DFT results

Crystal; Symmetry; System; Method; Remark; Result; observed
lithium tungsten nitride Li2WN2; #194; temperature: 300, mass of: Li, mass: 23.0; Boltzmann equation in r²SCAN, with Li's mass set to 23; -; "Tr(κph)/3 at room temperature from the phonon Boltzmann equation at the r2SCAN level, with one atomic species assigned a different mass 52.62 W m-1 K-1; phonon thermal conductivity κph in the highest-κ direction at room temperature, from the Boltzmann equation with r2SCAN and a modified mass for one element 71.79 W m-1 K-1; lattice thermal conductivity along the least conductive direction at room temperature (BTE, r2SCAN, one element's atomic mass modified) 14.27 W m-1 K-1; ratio of maximum to minimum directional lattice thermal conductivity at room temperature from the Boltzmann transport equation with r2SCAN and an altered atomic mass for one element 5.03; mean phonon thermal conductivity of the isotopically pure crystal at room temperature from the Boltzmann transport equation in r2SCAN, with the mass of one element altered 59.30 W m-1 K-1; mean relative phonon linewidth at room temperature (BTE, r2SCAN, one element's mass changed) 0.47 %"; -
copper scandium nitride CuSc4N4; #139; -; r2SCAN; -; ΔHf -1.8 eV/atom; -
SrGd2O4; Pnma; -; r2SCAN; -; "G-modulus 61 GPa; elastic modulus 153 GPa"; -
Sn3Se2S; #62; -; r²SCAN+rVV10; -; ΔHf -0.5 eV/atom; -
zinc palladium oxide ZnPd3O7; #148; temperature: 300; Boltzmann equation in r²SCAN; -; "average lattice thermal conductivity at room temperature from the Boltzmann transport equation with r2SCAN 38.56 W m-1 K-1; smallest principal value of the lattice thermal conductivity tensor at room temperature calculated with the r²SCAN functional 7.98 W m-1 K-1; lattice thermal conductivity anisotropy κ_max/κ_min at room temperature (r2SCAN) 6.7; mean phonon Γ/ω (r2SCAN, 300 K) 0.6 %; Wigner coherence term as a fraction of the total lattice thermal conductivity at room temperature (r2SCAN, Boltzmann transport) 1.01 %"; -
Ir2Al3 intermetallic; #71; -; r2SCAN; -; ΔHf -0.9 eV/atom; -
RbBa2TiO4F; #140; (101) facet; r2SCAN; -; surface formation energy 0.6 J/m2; -
silver gallium sulfide AgGa5S8; #111; -; r2SCAN; -; lattice thermal conductivity along the c axis at room temperature (BTE, r2SCAN) 1.36 W m-1 K-1; -
ZnGaON; #26; -; r2SCAN; -; "crystal density 5.86 g/cm³; E_hull (compound itself excluded from the hull) 76 meV/atom; E_coh 4.06 eV/atom"; -
CdGa2SiP4; #82; -; r2SCAN; -; volume 21 Å^3/atom; -
nickel platinum oxide NiPtO3; #161; temperature: 300; Boltzmann equation in the hybrid HSE06; without scattering by spins; "direction-averaged lattice thermal conductivity κ_lat at room temperature from the HSE06 phonon BTE 45.29 W m-1 K-1; min. principal κL (300 K, BTE, HSE06) 42.70 W m-1 K-1; ratio of largest to smallest principal lattice thermal conductivity at room temperature from the phonon Boltzmann equation at the HSE06 level 1.18"; -
MgBe7O8; P3m1; temperature: 300, grain: 20; HSE06; -; "HSE06 BTE lattice thermal conductivity κL in the best-conducting direction at room temperature 90.74 W m-1 K-1; direction-averaged LTC in the isotopically pure limit at room temperature (phonon BTE at the HSE06 level) 71.19 W m-1 K-1; four-phonon scattering rate normalized to the total rate for heat-carrying phonons at room temperature (BTE at the HSE06 level) 6.0 %; thermal-conductivity-weighted median phonon mean free path at room temperature from HSE06 BTE calculations 35.7 nm; phonon thermal conductivity along a at room temperature from the BTE with HSE06 force constants 90.74 W m-1 K-1; BTE-calculated LTC along the b axis at room temperature using HSE06 90.74 W m-1 K-1"; -
ordered Mg0.75Hg0.25Se; #215; -; r2SCAN; -; ΔHf -1.2 eV/atom; -
strontium bismuth oxide SrBiO3; #14; -; HSE06; -; volume 15 Å^3/atom; volume = 15.38 Å³/atom (diffraction)
Ta3GaAl intermetallic; #65; spin-orbit: if heavy; the Boltzmann equation for a metal (on r²SCAN's electron-phonon coupling, with PBEsol's spin-orbit correction); -; "electron-phonon resistivity ρe-ph at room temperature 18.57 μΩ cm; phonon-limited resistivity at room temperature along the most conductive direction (r2SCAN, with any spin-orbit correction) 10.19 μΩ cm; r2SCAN electrical resistivity anisotropy ratio (max/min, including any SOC correction) 3.19; conduction-electron mean free path at room temperature calculated with r2SCAN plus any correction for spin-orbit interaction 11.7 nm; Drude relaxation time at room temperature (r2SCAN, with any spin-orbit correction) 20.7 fs; r2SCAN resistivity of a square wire of width 8 nm at room temperature, including any spin-orbit correction 20.3 μΩ cm"; -
copper zirconium nitride CuZr2N3; #166; -; HSE06; -; theoretical minimum direct band gap 2.55 eV; -